First-principles data

Sc2AlSiGe (Imm2, orthorhombic); r2SCAN meta-GGA; atomic volume 18 A^3/atom
In4Al2NSbAs4 (Pm), +1.5% uniaxial strain along [100]; PET-MAD-S 1.6 (machine-learned potential); atomic volume 25 A^3/atom
HfZrNi4B4 (Cmmm); GAM; atomic volume 10 A^3/atom
Sn3Ge3S2Se2Te2 (Cm); HSE06 hybrid DFT (remark: doubtful: it relaxed to a cell whose proportions differ from the given one's by over 8%); atomic volume 27 A^3/atom
BaInPdCd (R3m, rhombohedral); HSE06 hybrid DFT; atomic volume 29 A^3/atom
CaCu2SiS4 (I-42m, tetragonal); DFT-LDA; atomic volume 19 A^3/atom
Li2HfCl6 (P-31m); HSE06+D3; atomic volume 23 A^3/atom
MgCd2S3 (P3m1), -1% biaxial strain in the (0001) plane; DFT (PBEsol); atomic volume 24 A^3/atom
Ga4Al2N3P3 (P3m1, trigonal); HISS; atomic volume 15 A^3/atom
Sn3S5Se (P31m, trigonal); r²SCAN+D3(BJ); atomic volume 24 A^3/atom
RbCdIrBr6 (P312, trigonal); HISS; atomic volume 35 A^3/atom
cubic cerium(IV) oxide, (110) plane strained biaxially by -4.5%; SevenNet-l3i5 (machine-learned potential); atomic volume 13 A^3/atom; vs measured: unstrained CeO2 (Fm-3m): volume 13.18 Å³/atom (298 K, diffraction)
InSbS3 (Cmc21, orthorhombic); PET-OMat-S+D3(BJ) (machine-learned potential); atomic volume 23 A^3/atom
Zn3PdAg (C2/c, monoclinic), at 7.5 GPa; PET-OMAD-S (machine-learned potential); atomic volume 14 A^3/atom
Y3Cu (P4/mmm, tetragonal); DFT-LDA; atomic volume 25 A^3/atom
Hf2TaN2 (R-3m); HSE06 hybrid DFT; atomic volume 13 A^3/atom
NaAg3HfSe4 (P-43m, cubic); DFT (PBEsol); atomic volume 27 A^3/atom
Ga4AlP4Sb (Imm2, orthorhombic), (001) plane strained biaxially by -1%; r2SCAN meta-GGA; atomic volume 22 A^3/atom
Mg2Cd3Se5 (R-3m, rhombohedral); optB88-vdW; atomic volume 22 A^3/atom
PtSSe (P3m1, trigonal), at 4 GPa; BEEF-vdW; atomic volume 19 A^3/atom
Rb4PdPtH4 (Cmmm, orthorhombic); PET-MAD-S 1.6 (machine-learned potential); atomic volume 23 A^3/atom
Rb2ZnGeTe4 (I-42m, tetragonal); DFT-LDA; atomic volume 32 A^3/atom
copper, under uniaxial strain of +2% in the [110] direction; DFT-LDA; atomic volume 11 A^3/atom; vs measured: unstrained Cu (Fm-3m): volume 11.81 Å³/atom (diffraction)
Cs2YScS4 (P-3m1); DFT (PBEsol); atomic volume 26 A^3/atom